β-diplutonium trioxide
functional: DFT-r2SCAN
cell volume per atom: 15 Å3/atom
experiment: volume 15.10 Å³/atom (diffraction)

trigonal Rh$_{5}$Co in P$\bar{3}$m1, no. 164
functional: rVV10
remark: doubtful: the k-mesh, or the interpolation on it, may be too coarse
magneto-crystalline anisotropy energy per atom (positive values indicate an easy axis): 0.050 meV atom⁻¹
magnetocrystalline anisotropy energy density (positive for an easy axis): 0.567 MJ/m³

monoclinic LiAs$_{3}$O$_{8}$ in C2/m, no. 12, ε$_{biax}$ = +1.5% in the (001) plane
functional: DFT-HSE06
theoretical smallest valence-to-conduction band gap at the same k-point: 2.938 eV

tetragonal CaNiGa$_{6}$ in P4/mmm, no. 123
functional: DFT-r2SCAN
C$_{33}$: 135.0 GPa
C$_{44}$: 33.10 GPa
ν (Hill average): 0.302
longitudinal wave speed c$_{L}$ in a polycrystal: 4.577 km s⁻¹
polycrystalline transverse sound velocity: 2.439 km s⁻¹
Debye temperature derived from elastic moduli: 311.8 K

triclinic ordered OsSbTe$_{0.5}$S$_{0.5}$ in P$\bar{1}$, no. 2, under uniaxial strain of -2.4% in the [010] direction
functional: DFT-PBEsol
cell volume per atom: 20 Å3/atom

orthorhombic H$_{4}$Hg$_{2}$As$_{2}$BrCl in Pmm2, no. 25
functional: MACE-MPA-0+D3(BJ) (machine-learned potential)
remark: without LO-TO splitting
highest Γ-point phonon frequency: 2122 cm^-1

beta-krypton(II) fluoride in P4$_{2}$/mnm, no. 136, at 8 GPa
functional: B1WC
theoretical smallest valence-to-conduction band gap at the same k-point: 4.758 eV

Ga4AlP5 in R3m, +0.8% biaxial strain in the (0001) plane
functional: DFT-r2SCAN
directionally averaged hole effective mass (harmonic mean): 0.248 m_e

rhombohedral ordered CdS$_{0.25}$Se$_{0.5}$Te$_{0.25}$ in R3m, no. 160
functional: DFT-PBEsol
cell volume per atom: 29 Å3/atom

monoclinic InAl$_{2}$NSb$_{2}$ in Cm, no. 8
functional: DFT-r2SCAN
mass density: 5.144 g/cm3
avg. NN distance r$_{NN}$: 2.292 Å
unit-cell edge length a: 13.86 Å
cell parameter along the b axis: 3.160 Å
c-axis lattice parameter: 6.567 Å
lattice angle β of the conventional cell: 106.9 degrees

orthorhombic V$_{4}$Pd in Fmmm, no. 69
functional: DFT-PBEsol
cell volume per atom: 13 Å3/atom

trigonal Ba$_{3}$RuFe$_{2}$O$_{9}$ in P$\bar{3}$m1, no. 164
functional: DFT-HSE06
DOS within ~0.4 eV of E$_{F}$: 0.088 states/eV per atom
spin polarization near E$_{F}$: 99.22 %
largest local spin magnetic moment μ$_{spin}$: 3.955 Bohr magnetons

monoclinic MgAg$_{2}$SiTeSe$_{3}$ in Cm, no. 8
functional: rSCAN
remark: doubtful: it includes the strain energy of another functional's geometry
ΔE$_{f}$: -0.5 eV/atom

tetragonal Mn$_{4}$HgO$_{5}$ in I4/m, no. 87
functional: DFT-PBEsol
DOS within ~0.2 eV of E$_{F}$: 0.365 states/eV per atom
spin polarization near E$_{F}$: 75.87 %
largest local spin magnetic moment μ$_{spin}$: 4.298 Bohr magnetons

monoclinic Ba$_{2}$SOCl$_{2}$ in C2, no. 5
functional: r²SCAN+D3(BJ)
electron band mass: 1.01 m_e

monoclinic C$_{7}$H$_{13}$ClN$_{2}$O$_{5}$ in P2$_{1}$/c, no. 14
functional: rVV10
electron band mass: 3.55 m_e

monoclinic LaSc$_{3}$As$_{4}$Se$_{4}$ in Pm, no. 6, ε$_{biax}$ = +2.25% in the (010) plane
functional: evGW0@r²SCAN
theoretical band gap E$_{g}$: 0.4 eV

hexagonal strontium nickelate (SrNiO$_{3}$) in P6$_{3}$mc, no. 186
functional: DFT-HSE06
theoretical band gap E$_{g}$: 3.1 eV

L21 TaCo$_{2}$Al, +1% biaxial strain parallel to (001), zero out-of-plane strain
functional: PBEsol+SOC
DOS within ~0.2 eV of E$_{F}$: 0.447 states/eV per atom
largest local spin magnetic moment μ$_{spin}$: 0.981 Bohr magnetons
largest magnitude of the atomic orbital moment μ$_{L}$: 0.056 Bohr magnetons
experiment: unstrained TaCo2Al (Fm-3m): ordered moment 0.75 μB (for Co)

monoclinic tetrathiafulvalene (C$_{6}$H$_{4}$S$_{4}$)
functional: PBEsol+D3(BJ)
remark: doubtful: it includes the strain energy of another functional's geometry
ΔE$_{f}$: 0.2 eV/atom
experiment: formation enthalpy 290.8 kJ/mol (from the enthalpy of combustion)

FeCo3N in Pm-3m
functional: PET-OMat-S (machine-learned potential)
remark: without LO-TO splitting
highest Γ-point phonon frequency: 599 cm^-1

beta-gallium monosulfide, +1.5% [11$\bar{2}$0] uniaxial strain, lateral dimensions fixed
functional: DFT (LDA)
theoretical smallest valence-to-conduction band gap at the same k-point: 1.395 eV
experiment: unstrained GaS (hexagonal, P63/mmc): smallest direct gap 3.05 eV

monoclinic Mg$_{4}$Pd$_{6}$SnPb in C2/m, no. 12
functional: DFT-PBEsol
ΔE$_{f}$: -0.6 eV/atom

cubic MgZrIrAl in F$\bar{4}$3m, no. 216
functional: DFT-r2SCAN
electron band mass: 1.25 m_e

tetragonal ordered Mg$_{0.25}$Cd$_{0.25}$Hg$_{0.5}$Te in P4mm, no. 99
functional: PET-MAD-S 1.6 (machine-learned potential)
remark: without LO-TO splitting
highest Γ-point phonon frequency: 195 cm^-1

triclinic CuMoSe$_{4}$ in P$\bar{1}$, no. 2
functional: DFT-PBEsol
ΔE$_{f}$: -0.2 eV/atom

orthorhombic ordered Mg$_{0.5}$Hg$_{0.5}$Se$_{0.5}$Te$_{0.5}$ in Pmm2, no. 25, using the CdHgSeTe cell parameters
functional: DFT-PBEsol
directionally averaged hole effective mass (harmonic mean): 0.122 m_e

triclinic C$_{6}$H$_{8}$Cl$_{4}$Hg$_{2}$N$_{2}$ in P$\bar{1}$, no. 2
functional: r²SCAN+D4
electron band mass: 1.93 m_e

orthorhombic BaPbSn$_{2}$O$_{6}$ in Amm2, no. 38
functional: SevenNet-l3i5 (machine-learned potential)
arithmetic mean of the Voigt and Reuss shear moduli: 71.03 GPa
E$_{VRH}$: 178.6 GPa
ν (Hill average): 0.257
longitudinal wave speed c$_{L}$ in a polycrystal: 5.298 km s⁻¹
polycrystalline transverse sound velocity: 3.028 km s⁻¹
Debye temperature derived from elastic moduli: 410.5 K

Ti5WCo4 in P4/mmm, at 4 GPa
functional: DFT-PBEsol
C$_{33}$: 331.5 GPa
C$_{44}$: 62.75 GPa
ν (Hill average): 0.376
longitudinal wave speed c$_{L}$ in a polycrystal: 5.844 km s⁻¹
polycrystalline transverse sound velocity: 2.605 km s⁻¹
Debye temperature derived from elastic moduli: 372.3 K

orthorhombic uranium(V,VI) oxide (U$_{3}$O$_{8}$) in Cmmm, no. 65
functional: HISS
largest local spin magnetic moment μ$_{spin}$: 0.846 Bohr magnetons

tetragonal Na$_{2}$InBO$_{4}$ in I$\bar{4}$, no. 82
functional: TASK
electron band mass: 0.53 m_e